Simulation summary

Tb<sub>2</sub>OCl<sub>3</sub> in C2/m, no. 12 by r2SCAN+rVV10 → enthalpy of formation -3.00 eV/atom
ordered ZrTe<sub>1.5</sub>S<sub>1.5</sub> in Pm, no. 6 by r2SCAN+rVV10 → enthalpy of formation -1.05 eV/atom
NiMnV<sub>4</sub>O<sub>12</sub> in C2, no. 5 by r2SCAN+U → enthalpy of formation -2.22 eV/atom
TaSb3O8 in Pc by r2SCAN → enthalpy of formation -1.96 eV/atom
Zr<sub>6</sub>Co<sub>16</sub>Zn<sub>7</sub> in Fm-3m, no. 225 by r2SCAN → enthalpy of formation -0.14 eV/atom
SrP<sub>6</sub>N<sub>12</sub>H<sub>4</sub> in Fmm2, no. 42 by r2SCAN+rVV10 → enthalpy of formation -0.73 eV/atom
InAl<sub>2</sub>N<sub>3</sub> in Cmc2<sub>1</sub>, no. 36 by r2SCANh → enthalpy of formation -1.13 eV/atom
NpPu6O12 in R-3 by r2SCAN → enthalpy of formation -3.55 eV/atom
Ba4Hf3TiO12 in P4/mmm by HSE06 → enthalpy of formation -3.39 eV/atom
CuVF<sub>6</sub> in P-1, no. 2 by r2SCAN → enthalpy of formation -2.66 eV/atom
Sr3Rh2Sb2 in Pbcm by r2SCAN → enthalpy of formation -0.92 eV/atom
Ca<sub>2</sub>B<sub>6</sub>O<sub>11</sub> (dicalcium hexaborate) in P2<sub>1</sub>/c, no. 14 by r2SCAN → enthalpy of formation -2.86 eV/atom; vs measured: Ca2B6O11 (phase not stated): formation enthalpy -1290 kcal/mol (single crystal, 298 K)
La<sub>3</sub>AlTe<sub>6</sub> in Cmc2<sub>1</sub>, no. 36 by r2SCAN+rVV10 → enthalpy of formation -1.51 eV/atom
Nb5Cu4Si4 in I4/m by r2SCAN → enthalpy of formation -0.55 eV/atom
Ba<sub>2</sub>MnCd<sub>2</sub>As<sub>2</sub>O<sub>2</sub> in I4/mmm, no. 139 by r2SCAN → enthalpy of formation -1.51 eV/atom
Pd<sub>2</sub>AsSe in P-6m2, no. 187 by r2SCAN+rVV10 → enthalpy of formation -0.32 eV/atom
Sc<sub>2</sub>SnTe in R-3m, no. 166 by r2SCAN → enthalpy of formation -1.01 eV/atom
Y<sub>4</sub>C<sub>5</sub> in Pbam, no. 55 by r2SCAN+rVV10 → enthalpy of formation -0.49 eV/atom
Pt<sub>2</sub>Cu in P-3m1, no. 164 by r2SCAN → enthalpy of formation -0.12 eV/atom
NaGaW<sub>2</sub>O<sub>8</sub> in C2/c, no. 15 by HSE06 → enthalpy of formation -2.09 eV/atom
Zn2SiTe4 in I-42m by vdW-DF3-opt2 → enthalpy of formation -0.23 eV/atom
ScRhTe in F-43m by r2SCAN+rVV10 → enthalpy of formation -1.20 eV/atom
Yb4OF6 in P42/nmc by r2SCAN → enthalpy of formation -3.86 eV/atom
Sr<sub>4</sub>SnN<sub>4</sub> in P-1, no. 2 by r2SCAN → enthalpy of formation -0.69 eV/atom
Sr3AlP3 in Cmce by r2SCAN+rVV10 → enthalpy of formation -1.26 eV/atom
PrPt in Cmcm by r2SCAN → enthalpy of formation -1.23 eV/atom; vs measured: formation enthalpy -206.9 kJ/mol (298 K, high temperature calorimetry)
LiRa<sub>3</sub>Zr<sub>5</sub>Ta<sub>3</sub>O<sub>21</sub> in Cmc2<sub>1</sub>, no. 36 by r2SCAN → enthalpy of formation -3.41 eV/atom
Sr2AgCoN2 in Pmmm by r2SCAN → enthalpy of formation -0.47 eV/atom
LaZn<sub>5</sub> in P6/mmm, no. 191 by r2SCAN → enthalpy of formation -0.35 eV/atom; vs measured: formation enthalpy -188 kJ/mol (give or take 0.039, at 298 K, by solution calorimetry in tin)
BaMg<sub>2</sub>Ge<sub>2</sub> in I4/mmm, no. 139 by r2SCAN → enthalpy of formation -0.56 eV/atom
Li<sub>2</sub>SnN<sub>2</sub> in P-3m1, no. 164 by r2SCAN → enthalpy of formation -0.38 eV/atom
BaCaZnP2 in Cmc21 by r2SCAN+rVV10 → enthalpy of formation -1.17 eV/atom